When TaVS₅ in No. 2 is calculated with PBEsol+DMFT, the max. long-lived d moment (PM state) is 0.818 μB, the largest instantaneous d-shell moment m_inst is 1.966 μB and the effective mass enhancement is 1.680.

When Pb2Hg2SeTe3 in Pmm2 is calculated with PBEsol, the atomic volume is 29.0 Å³/atom.

When InCdTiCl₆ in No. 149 is calculated with PBEsol, the magnetic moment is 0.11 Bohr magnetons per atom.

When Cu₂SiSe₃ in No. 9 ((010)-plane biaxial strain: -0.8%) is calculated with N12-SX, the computed direct band gap is 1.518 eV.

When InGa₃Al₄N₂As₆ in No. 8 (at the lattice parameters of InGa₃Al₄N₂P₆) is calculated with PBEsol, the DOS within ~0.4 eV of EF is 0.082 states/eV per atom.

When matlockite-type BaFCl is calculated with PET-OMat-S (machine-learned potential), the atomic volume is 24.3 Å³/atom. Measurements on BaFCl (P4/nmm) find a volume of 23.25 Å³/atom (diffraction).

When SrAg₂Al₂ in No. 129 is calculated with HSE06, the formation enthalpy is -0.23 eV atom⁻¹.

We ran r2SCAN on MnCo₇ in No. 229 and found that its formation enthalpy is -0.10 eV atom⁻¹.

We ran r²SCAN+D3(BJ)-ATM+SOC on CH4N2Se in Pmc21 (on the lattice of CH4N2S) (remark: doubtful: a control may not isolate what it is meant to, or may not be quite as described) and found that its computed electronic band gap is 3.13 eV.

When TaMo8 in I4/mmm (+0.5% biaxial strain in the (100) plane) is calculated with SevenNet-0 (machine-learned potential), the ΔE vs. the undeformed cell is 0.534 meV atom⁻¹ and the average in-plane normal stress (+ tensile, − compressive) is 1.093 GPa.

We ran PBEsol on Cd₆HgS₃Te₄ in No. 160 and found that its formation enthalpy is -0.40 eV atom⁻¹.

We ran MGGAC on FeCo₄Al₅ in No. 123 and found that its DOS within ~0.2 eV of EF is 0.349 states/eV per atom, its degree of spin polarisation around EF is -20.86 % and its maximum local spin moment is 1.565 μB.

When Co7Pd in P-6m2 (+1% biaxial strain in the (10-10) plane, other dimensions held) is calculated with PBEsol (remark: doubtful), the ΔE vs. the undeformed cell is 3.494 meV atom⁻¹.

We ran r²SCAN+D3(BJ) on Zr₂VS₄Se₂ in No. 8 and found that its average distance from the V site to its 6 nearest neighbors is 2.480 Å.

We ran r2SCAN on KCd₂F₅ in No. 71 and found that its a-axis lattice constant is 3.486 Å, its lattice parameter b is 5.692 Å, its unit cell dimension c is 11.85 Å, its crystallographic density Dx is 5.070 g/cc and its mean nearest-neighbour (NN) spacing is 2.324 Å.

We ran PET-OMat-S (machine-learned potential) on AuCuBr₆ in No. 148 and found that its atomic volume is 28.5 Å³/atom.

We ran WC on wurtzite AlN in P63mc (+2.25% shear strain between [11-20] and [1-100]) and found that its electron effective mass m* is 0.30 mₑ.

When Rb3TaSeTe3 in R3m is calculated with HSE06, the formation enthalpy is -1.00 eV atom⁻¹.

We ran PET-MAD-S 1.6 (machine-learned potential) on Mg₂SnCdTe₄ in No. 12 and found that its lowest ω_opt(Γ) (< 0 if imaginary) is 46.22 cm-1.

When GeSi5 in P2/c (+3% biaxial strain in the (001) plane, other dimensions held) is calculated with r2SCAN, the hole effective mass (harmonic mean over directions) is 0.187 mₑ, the ΔE vs. the undeformed cell is 23.74 meV atom⁻¹ and the average in-plane normal stress (+ tensile, − compressive) is 5.790 GPa.

We ran r²SCAN+D3(BJ) on Hf₂TaS₅Te in No. 156 ((0001)-plane biaxial strain: +1.6%) and found that its computed electronic band gap is 0.00 eV.

We ran GFN1-xTB (tight binding) on ordered Si₀.₃₇₅Ge₀.₆₂₅ in No. 160 ((0001)-plane biaxial strain: +3%) and found that its computed direct band gap is 0.167 eV.

When V₅Si in No. 65 ((001)-plane biaxial strain: +2%) is calculated with r2SCAN, the a-axis lattice constant is 4.160 Å, the lattice parameter b is 12.53 Å, the unit cell dimension c is 3.060 Å, the crystallographic density Dx is 5.886 g/cc, the mean nearest-neighbour (NN) spacing is 2.554 Å and the d_min(Si–first shell) is 2.582 Å.

When SnGe₂SiS₈ in No. 81 is calculated with MACE-MPA-0 (machine-learned potential), the formation enthalpy is -0.40 eV atom⁻¹.